First-principles data

We ran DFT-r2SCAN on ScCu₄Se₄ (I4̄2m) and found that its mean atomic volume is 20.3 Å³ per atom. When ThSc₂Na₂Te₆ (C2/m) is calculated with r2SCAN+rVV10, the mean atomic volume is 32.2 Å³ per atom. When TcAuBr₆ (C2/m) is calculated with r2SCAN+rVV10, the mean atomic volume is 28.4 Å³ per atom. We ran r2SCAN+U on NaCo2CrF8 (Cmmm) and found that its mean atomic volume is 11.9 Å³ per atom. We ran r2SCAN+U on CuAg₃Li₃F₈ (C2/m) and found that its mean atomic volume is 11.8 Å³ per atom. When Cu₂La₂Ca (P4/mbm) is calculated with DFT-r2SCAN, the mean atomic volume is 27.2 Å³ per atom. We ran DFT-r2SCAN on AlY₂SiC (P2₁/m) and found that its mean atomic volume is 19.6 Å³ per atom. When PtMn₂Zr₃ (P4/mmm) is calculated with DFT-r2SCAN, the mean atomic volume is 18.6 Å³ per atom. When HfSm₂S₅ (Pnma) is calculated with DFT-r2SCAN, the mean atomic volume is 20.9 Å³ per atom. We ran r2SCAN+rVV10 on C₆H₄O₂N₂ (P1̄) and found that its mean atomic volume is 10.0 Å³ per atom. Measurements on C6H4O2N2 (P-1) find a volume of 10.42 Å³/atom (100 K, diffraction). We ran DFT-r2SCAN on Al₃AuY (I4mm) and found that its mean atomic volume is 19.4 Å³ per atom. We ran DFT-r2SCAN on IrAgCsF₆ (C2) and found that its mean atomic volume is 21.2 Å³ per atom. When WPbBa₂O₆ (C2/m) is calculated with DFT-r2SCAN, the mean atomic volume is 16.1 Å³ per atom. We ran DFT-r2SCAN on Sn₂Ir₃Ti₂ (R3m) and found that its mean atomic volume is 17.4 Å³ per atom. We ran DFT-r2SCAN on Y2ScZr (P4mm) and found that its mean atomic volume is 28.3 Å³ per atom. We ran DFT-r2SCAN on FeTeSe (Pmn2₁) and found that its mean atomic volume is 22.3 Å³ per atom. When AlPd₆Cr (Cmmm) is calculated with DFT-r2SCAN, the mean atomic volume is 14.7 Å³ per atom. We ran DFT-r2SCAN on CuNi₃Y₂Si₄ (P4̄m2) and found that its mean atomic volume is 14.8 Å³ per atom. We ran DFT-r2SCAN on Zn₉Fe₄Zr₁₁ (Cmmm) and found that its mean atomic volume is 17.6 Å³ per atom. We ran r2SCAN+U on RhCu₃F₉ (Cc) and found that its mean atomic volume is 12.6 Å³ per atom. We ran r2SCAN+U on SrV2O4 (Pmmn) and found that its mean atomic volume is 12.9 Å³ per atom. We ran r2SCAN+U on Tl2CdFeF6 (Immm) and found that its mean atomic volume is 15.8 Å³ per atom. When TaCu₃TeSe₂S (Cm) is calculated with DFT-r2SCAN, the mean atomic volume is 23.1 Å³ per atom. We ran r2SCAN+rVV10 on KNpPo2 (R-3m) and found that its mean atomic volume is 39.3 Å³ per atom.